Calculated properties

Task: estimate the HISS result for Li3SbS4 (I-42m).
Answer: calculated largest gap near EF 4.045 eV and calculated energy separation between the highest filled and lowest empty states 4.045 eV

Q: What does DFT-HSE06 give for Se_Cl in CrFCl2 (Immm) (1 out of 16)?
A: The calculated largest gap near EF is 2.394 eV, the calculated energy separation between the highest filled and lowest empty states is 2.394 eV, the net magnetic moment of the simulation cell (spin only) is 1 μ_B and the largest local magnetic moment (spin contribution) is 2.595 μ_B.

Task: estimate the PBE0-1/3 result for Ca3SiO (Imma).
Answer: calculated largest gap near EF 1.565 eV and calculated energy separation between the highest filled and lowest empty states 1.565 eV
Experimentally, it has a band gap of 0.87 eV (powder, diffuse reflectance).

Task: estimate the DFT-HSE06 result for neutral V_F in Rb2SiH5F (I4mm) (36 atoms/cell).
Answer: calculated largest gap near EF 2.223 eV, calculated energy separation between the highest filled and lowest empty states 1.287 eV, net magnetic moment of the simulation cell (spin only) 1 μ_B and largest local magnetic moment (spin contribution) 0.104 μ_B

Q: What does DFT-HSE06 give for Zn3SSe2 (Cm)?
A: The calculated largest gap near EF is 2.531 eV and the calculated energy separation between the highest filled and lowest empty states is 2.531 eV.

Q: What does DD-r2SCANH+SOC give for Sn_Te in Ga2Se2Te (I4_1md) (1 out of 8)?
A: The calculated largest gap near EF is 1.710 eV and the calculated energy separation between the highest filled and lowest empty states is 1.710 eV.

Task: estimate the r2SCAN0 result for Ti2SnPtS8 (P3m1).
Answer: calculated largest gap near EF 1.788 eV and calculated energy separation between the highest filled and lowest empty states 1.788 eV

Task: estimate the DFT-HSE06 result for Sb_Sn in SnGe5Si2 (Pmm2) (1 out of 4).
Answer: calculated largest gap near EF 0.539 eV and calculated energy separation between the highest filled and lowest empty states 0.000 eV

Q: What does HISS give for a neutral Te-on-Zn antisite in CdZnSeTe (I212121) (32-atom cell)?
A: The calculated largest gap near EF is 1.577 eV and the calculated energy separation between the highest filled and lowest empty states is 1.577 eV.

Task: estimate the DFT-HSE06 result for CdHg2S3 (Cmc2_1).
Answer: calculated largest gap near EF 1.007 eV and calculated energy separation between the highest filled and lowest empty states 1.007 eV

Q: What does DFT-HSE06 give for Hg2Zn2SeTe3 (P-4m2)?
A: The calculated largest gap near EF is 0.655 eV and the calculated energy separation between the highest filled and lowest empty states is 0.655 eV.

Q: What does DFT-HSE06 give for Ni_Al in AlN (F-43m) (1 out of 27) (remark: doubtful)?
A: The calculated largest gap near EF is 2.686 eV.
In experiments on undoped AlN (zincblende, F-43m), the band gap is 5.4 eV (indirect).